DFT results

Crystal, Space group, Case, measured, Functional, Remark, Result
CdZnTe2, "R3m, No. 160", -, -, PBE, -, V/N 32.9 Å³ per atom
HfZrSi2O8, I-4m2, -, -, PBEsol, -, E_form -3.28 eV atom⁻¹
CaRe2PAs, "P3m1, No. 156", at p = 4 GPa, -, r²SCAN, -, density of electronic states g(E) within roughly 0.2 eV on either side of the Fermi level 0.442 states/eV per atom
InAl2BAs4, "P3m1, No. 156", -, -, PET-OMat-S (machine-learned potential), -, lowest optical phonon frequency at Γ (imaginary shown as negative) 44.00 1/cm
Al8NAs4Sb3, "P3m1, No. 156", -, -, PET-OMat-S (machine-learned potential), -, V/N 24.1 Å³ per atom
face-centered cubic antimony, -, -, volume 24.49 Å³/atom (diffraction), PBE, -, V/N 27.8 Å³ per atom
GeP (germanium phosphide), -, 2D sheet, -, GLLB-SC, doubtful, electron effective mass 0.28 m_e
InB3Sb4, Pm, -, -, revPBE, -, density of electronic states g(E) within roughly 0.2 eV on either side of the Fermi level 0.146 states/eV per atom
HgMg3S4, Pm, at 4.5 GPa, -, PBEsol, -, electron effective mass 0.23 m_e
PdCoPt3Ni3, "Pmm2, No. 25", -, -, PBE, -, magnetic moment 0.70 μ_B/atom
Cs2IBr, Fm-3m, -0.8% biaxial strain in the (001) plane, -, PBE, -, computed minimum vertical band gap 3.950 eV
HfZrN2, P4/mmm, -, -, PBEsol, -, V/N 11.6 Å³ per atom
Cd2ZnSe3, "I-4m2, No. 119", +2% biaxial strain parallel to (001), "unstrained Cd2ZnSe3 (alloy, P63mc): band gap 1.99 eV (295 K, photoluminescence)", PBE, -, computed band-gap energy 0.60 eV
K2TaNbO6, "R3m, No. 160", +1.5% biaxial strain parallel to (0001), -, PBE, -, V/N 13.5 Å³ per atom
CaLaCo2O6, "Fm-3m, No. 225", -, -, r²SCAN, -, density of electronic states g(E) within roughly 0.2 eV on either side of the Fermi level 0.810 states/eV per atom; spin polarization near the Fermi level -81.52 %; largest local magnetic moment (spin contribution) 1.809 Bohr magnetons
ζ′-Au5Sn, -, -, -, LDA, -, density of electronic states g(E) within roughly 0.2 eV on either side of the Fermi level 0.257 states/eV per atom
Ta2NbN3, "Imm2, No. 44", -1.5% uniaxial strain parallel to [010], -, PET-MAD-S 1.6 (machine-learned potential), -, strain energy 5.020 meV per atom; uniaxial stress (tension positive) -10.16 GPa
GaPO4 (gallium phosphate), "Pnma, No. 62", with the lattice vectors of InPO4, -, PBEsol, -, electron effective mass 0.40 m_e
Ca6GaN5, "P6_3/mcm, No. 193", with the lattice vectors of Sr6GaN5, -, HSE06, -, computed minimum vertical band gap 1.773 eV
In2GaAlO6, P-6m2, -0.75% biaxial strain in the (0001) plane, -, MACE-MPA-0 (machine-learned potential), -, strain energy 1.223 meV per atom; average in-plane stress (σ_xx + σ_yy)/2 (tensile > 0) -2.282 GPa
WVC2, "Pmm2, No. 25", -, -, PBE, -, distance from tungsten to the furthest atom in its first coordination sphere 2.183 Å
Mo2ZrTiN4, "Pmm2, No. 25", -, -, PBEsol, -, density of electronic states g(E) within roughly 0.2 eV on either side of the Fermi level 0.517 states/eV per atom
LiInS2 (lithium thioindate), "Pmmm, No. 47", -, -, PET-OMAD-S (machine-learned potential), -, lowest optical phonon frequency at Γ (imaginary shown as negative) -49.16 1/cm
Mg2Zn3O5, "Imm2, No. 44", +1% uniaxial strain parallel to [100], -, MACE-MPA-0 (machine-learned potential), -, strain energy 0.465 meV per atom; uniaxial stress (tension positive) 1.194 GPa
CsLiCdF4, "P4/mmm, No. 123", with the lattice vectors of CsLiZnF4, -, HSEsol, -, computed band-gap energy 4.97 eV
cubic perovskite barium zirconate, -, at p = 9 GPa, BaZrO3 (Pm-3m) at ambient pressure: volume 14.73 Å³/atom (diffraction), SevenNet-0 (machine-learned potential), -, V/N 14.6 Å³ per atom
Pb6PAs3, "R-3m, No. 166", -, -, PET-MAD-S 1.6 (machine-learned potential), -, Voigt–Reuss–Hill shear modulus 4.32 GPa; E_Hill 12.49 GPa; C11 45.39 GPa; C12 35.88 GPa; C13 36.94 GPa; C33 41.52 GPa
Sr3Ga3Si2TaO14, P321, -, -, PBEsol, -, Voigt–Reuss–Hill shear modulus 46.89 GPa; E_Hill 121.8 GPa; C11 149.1 GPa; C12 65.95 GPa; C13 73.00 GPa
SnGeO2S2, "Cmmm, No. 65", at p = 4 GPa, -, MACE-MPA-0 (machine-learned potential), -, V/N 15.5 Å³ per atom
Pt5NiSi3, "Amm2, No. 38", -, -, LDA, doubtful: it includes the strain energy of another functional's geometry, E_form -0.64 eV atom⁻¹
SnGe7C4, "P3m1, No. 156", -, -, PBEsol, -, mass per unit volume 5.872 g/cm^3; average distance from each atom to its closest neighbor 2.093 Å; unit-cell edge length a 3.511 Å; c 17.89 Å; mean C-site bond distance (CN = 4) 2.104 Å
ScGaAl2N4, Pm, -, -, HSE06, -, computed minimum vertical band gap 4.673 eV